Simulation summary

tetragonal CuH2 (P4_2/mnm) | DFT-LDA | mass density 5.242 g/cm^3 | mean distance to the closest neighbouring atom 1.677 Å | a 4.167 Å | lattice parameter c 2.392 Å | mean Cu-site bond distance (CN = 6) 1.708 Å
tetragonal NbScSr2O6 (I4/m) | MACE-MPA-0 (machine-learned potential) (remark: without LO-TO splitting) | highest-frequency Γ mode without LO–TO splitting 769 1/cm
tetragonal WMoB2 (I4_1md) | MACE-MPA-0 (machine-learned potential) | arithmetic mean of the Voigt and Reuss shear moduli 214.9 GPa | E_VRH 546.4 GPa | stiffness matrix element C11 661.1 GPa | stiffness matrix element C12 282.0 GPa | stiffness matrix element C13 286.4 GPa | stiffness matrix element C33 557.8 GPa
monoclinic Re2Mo2S5Se3 (Pm), strained +1.5% in shear between [010] and [001] | PBE+D3(BJ) (remark: doubtful: the cells may differ in a second way, such as a distortion that only some of them made, so their differences needn't come from the stated change) | mean distance to the closest neighbouring atom 2.429 Å | shortest Re–neighbor distance in the first coordination shell 2.390 Å | distance from Re to its farthest first-shell neighbor 2.544 Å
HfZrO4 (P-4m2), +2.4% biaxial strain in the (100) plane | HSE06@PBE | calculated minimum direct energy gap 6.295 eV
monoclinic Zr2VHfS8 (C2/m) | MACE-MPA-0 (machine-learned potential) | lowest optical phonon frequency at Γ (imaginary shown as negative) 12.36 1/cm
B82 InNi2 | DFT (PBE) | average volume per atom 14.2 Å^3/atom; vs experimental value: volume 13.56 Å³/atom (diffraction)
FeB4 (Pnnm), -1.6% biaxial strain in the (100) plane | DFT (PBEsol) | average volume per atom 6.9 Å^3/atom; vs experimental value: unstrained FeB4 (Pnnm): volume 7.28 Å³/atom (diffraction)
orthorhombic FeGe2 (iron digermanide) (Fmmm), (001) in-plane biaxial strain of -2% | DFT (PBEsol) | magnetic moment 0.00 μ_B/atom
tetragonal HfTiO4 (hafnium titanate) (P-4m2) | GW (G0W0@PBE) | calculated minimum direct energy gap 3.962 eV
trigonal LaYO3 (lanthanum yttrium oxide) (P3m1), (10-10) in-plane biaxial strain of -1.5% | HSE06@PBE | calculated electronic band gap 5.81 eV
tetragonal ZnHg4S5 (I-4m2) | Stillinger-Weber (force field) | arithmetic mean of the Voigt and Reuss shear moduli 21.81 GPa | E_VRH 59.44 GPa | stiffness matrix element C11 112.2 GPa | stiffness matrix element C12 48.00 GPa | stiffness matrix element C13 58.37 GPa | stiffness matrix element C33 94.96 GPa
rhombohedral TeSO6 (R-3) | PET-MAD-S 1.6 (machine-learned potential) | average volume per atom 9.5 Å^3/atom
cubic AlNiCuAg (F-43m) | DFT (PBEsol) | lowest optical phonon frequency at Γ (imaginary shown as negative) 148.0 1/cm
Sr2HfFeO6 (Fm-3m), -0.8% biaxial strain in the (001) plane | SevenNet-0 (machine-learned potential) | energy difference ΔE with respect to the unstrained lattice -0.574 meV per atom | average in-plane normal stress (+ tensile, − compressive) 0.500 GPa
Sn4S7Se (R3m) | DFT (PBE) | average volume per atom 24.9 Å^3/atom
trigonal ReMoS3Te (P3m1), at a pressure of 1 GPa | PBE+D3(BJ) | magnetic moment 0.06 μ_B/atom
rhombohedral AlGaP2 (R3m), (11-20) in-plane biaxial strain of +3% | DFT (PBE) | ε⊥ (normal to the (11-20) plane) -1.427 %
orthorhombic In4EuNa2 (Cmcm) | PBE+U | magnetic moment 0.00 μ_B/atom
tetragonal NiCo2Si6 (I4/mmm), +2% uniaxial deformation along [110], cell otherwise fixed | WC | calculated electronic band gap 0.00 eV
tetragonal La2O2Te (lanthanum oxytelluride) (I4/mmm) | DFT (PBE) | a 4.136 Å | lattice parameter c 13.19 Å | mass density 6.437 g/cm^3 | mean distance to the closest neighbouring atom 2.632 Å; vs experimental value: a = 4.119, c = 13.085 Å (powder X-ray diffraction)
orthorhombic TaGa (Cmmm), +3% [010] uniaxial strain | MACE-MPA-0 (machine-learned potential) | average volume per atom 16.9 Å^3/atom
WRu3O8 (Pmmm), +0.5% biaxial strain in the (001) plane | TPSS | electronic DOS in a window of about ±0.4 eV centered on the Fermi energy 0.720 states/eV per atom
tetragonal AlSb (aluminum antimonide) (P4/mmm) | WC (remark: doubtful) | electronic DOS in a window of about ±0.2 eV centered on the Fermi energy 0.492 states/eV per atom | average Fermi velocity 9.331 10⁵ m/s
A15 GaMo3 (Pm-3n), (001) in-plane biaxial strain of +2.25% | PW91 | electronic DOS in a window of about ±0.2 eV centered on the Fermi energy 0.484 states/eV per atom
monoclinic Ga2AsP (P2_1/m) | PBE+D3(BJ) (remark: doubtful: it includes the strain energy of another functional's geometry) | formation energy per atom -0.21 eV/atom
cubic HfSrPb2O6 (Fm-3m) | DFT (PBEsol) | calculated electronic band gap 0.00 eV
monoclinic MoW3Se4Te4 (Pm), +2.4% [100] uniaxial strain | DFT-LDA | hole eff. mass (directional harmonic avg.) 1.124 m_0
orthorhombic PtGe2 (platinum digermanide) (Pnnm), (001) in-plane biaxial strain of -1% | PET-MAD-S 1.6 (machine-learned potential) | average volume per atom 17.8 Å^3/atom; vs experimental value: unstrained PtGe2 (Pnnm): volume 17.39 Å³/atom (diffraction)
tetragonal NbAs (niobium arsenide) (I4_1md) | LAK | arithmetic mean of the Voigt and Reuss shear moduli 79.93 GPa | E_VRH 204.8 GPa | stiffness matrix element C11 268.9 GPa | stiffness matrix element C12 122.3 GPa | stiffness matrix element C13 106.1 GPa | stiffness matrix element C33 212.2 GPa
In5ScN6 (Cm) | DFT-LDA | hole eff. mass (directional harmonic avg.) 0.266 m_0
Sb2RhCoO6 (P4mm) | rev-vdW-DF2 | electronic DOS in a window of about ±0.2 eV centered on the Fermi energy 0.468 states/eV per atom